Simulation summary

We ran r²SCAN+U+rVV10 on Fe1 Ni1 O2 (space group C2/m) and found that its theoretical direct band gap is 2.39 eV.

When As2 B1 Rb3 (space group C2/c) is calculated with HSEsol, the theoretical direct band gap is 2.36 eV, the mass per unit volume is 3.43 g cm⁻³ and the signed distance to the hull of all other phases (positive above) is -9 meV/atom. As measured, it has a density of 3.334 g/cm³ (monoclinic, single crystal, X-ray density).

When Hg3 S1 Se3 Tl2 (space group P-1) is calculated with HSE06+D3, the theoretical direct band gap is 1.95 eV, the mass per unit volume is 9.05 g cm⁻³ and the signed distance to the hull of all other phases (positive above) is 1 meV/atom.

We ran r²SCAN+U on SrCrF4 (space group P4/mmm) and found that its theoretical direct band gap is 3.49 eV.

When Ra2AcTaO6 (space group Fm-3m) is calculated with r²SCANh, the theoretical direct band gap is 4.96 eV, the mass per unit volume is 9.10 g cm⁻³ and the signed distance to the hull of all other phases (positive above) is 12 meV/atom.

We ran HSE06 on I2 S2 Sr3 (space group R-3m) and found that its theoretical direct band gap is 4.00 eV.

When Sb1 Se3 Tl3 (space group P213) is calculated with HSE06, the theoretical direct band gap is 1.69 eV.

We ran HSE06 on Ag1 Na2 P1 (space group P63/mmc) and found that its theoretical direct band gap is 0.23 eV, its mass per unit volume is 3.77 g cm⁻³ and its signed distance to the hull of all other phases (positive above) is 57 meV/atom.

When WO3 (space group I4/mcm) is calculated with PBEsol, the theoretical direct band gap is 1.17 eV. As measured, WO3 (P21/c) has a smallest direct gap of 3.5 eV (direct optical gap, photoelectrochemical).

When SrCaF4 (space group R-3m) is calculated with HSE06, the theoretical direct band gap is 9.23 eV.

When rock-salt RbCl (space group Fm-3m) is calculated with PBE, the theoretical direct band gap is 4.83 eV. Experiment gives RbCl (Fm-3m) a band gap of 8.2 eV (NaCl type).

We ran HSE06 on LaCuOTe (space group P4/nmm) and found that its theoretical direct band gap is 2.29 eV, its mass per unit volume is 6.98 g cm⁻³ and its signed distance to the hull of all other phases (positive above) is -35 meV/atom. As measured, it has a band gap of 2.4 eV (powder, optical measurement).

When δ-LiAlO2 is calculated with r²SCAN0, the theoretical direct band gap is 10.01 eV, the mass per unit volume is 3.61 g cm⁻³ and the signed distance to the hull of all other phases (positive above) is 31 meV/atom. Experimentally, LiAlO2 (I41/amd) has a density of 3.51 g/cm³ (δ).

We ran HSE06 on Ge1 Hg2 Te4 (space group I-42m) and found that its theoretical direct band gap is 0.36 eV. Experiment gives Ge1 Hg2 Te4 (I-4) a band gap of 0.4 eV (polycrystal, Goldsmid-Sharp estimate from the measured Seebeck maximum).

When Li1 Sc1 Te2 (space group R-3m) is calculated with HSE06, the theoretical direct band gap is 2.07 eV.

We ran HSE06 on Sr2YTaO6 (space group I4/m) and found that its theoretical direct band gap is 5.52 eV, its mass per unit volume is 6.38 g cm⁻³ and its signed distance to the hull of all other phases (positive above) is 16 meV/atom. Experiment gives Sr2YTaO6 (P21/c) a band gap of 4.7 eV (powder, diffuse reflectance).

When Cu1 F4 Mn1 (space group P21) is calculated with r²SCAN+U, the theoretical direct band gap is 1.44 eV.

We ran HSE06 on O6 Si1 Th1 Ti1 (space group Cm) and found that its theoretical direct band gap is 4.99 eV.

We ran PBE on P2 Sr3 (space group P-3m1) and found that its theoretical direct band gap is 1.58 eV.

We ran HSE06 on WSeBr4 (space group P-1) and found that its theoretical direct band gap is 2.07 eV.

When RbCoO2 (space group I-42d) is calculated with r2SCAN, the theoretical direct band gap is 0.25 eV.

We ran r2SCAN on BaSrCu4O8 (space group Cmmm) and found that its theoretical direct band gap is 1.32 eV.

When TlCdBr3 (space group Pnma) is calculated with HSEsol, the theoretical direct band gap is 3.62 eV, the theoretical electronic band gap Eg with SOC included is 3.13 eV, the mass per unit volume is 6.30 g cm⁻³ and the signed distance to the hull of all other phases (positive above) is -9 meV/atom.

We ran HSE06 on Li1 Mg1 O4 Ta1 (space group Cmcm) and found that its theoretical direct band gap is 6.23 eV, its mass per unit volume is 5.63 g cm⁻³ and its signed distance to the hull of all other phases (positive above) is 100 meV/atom.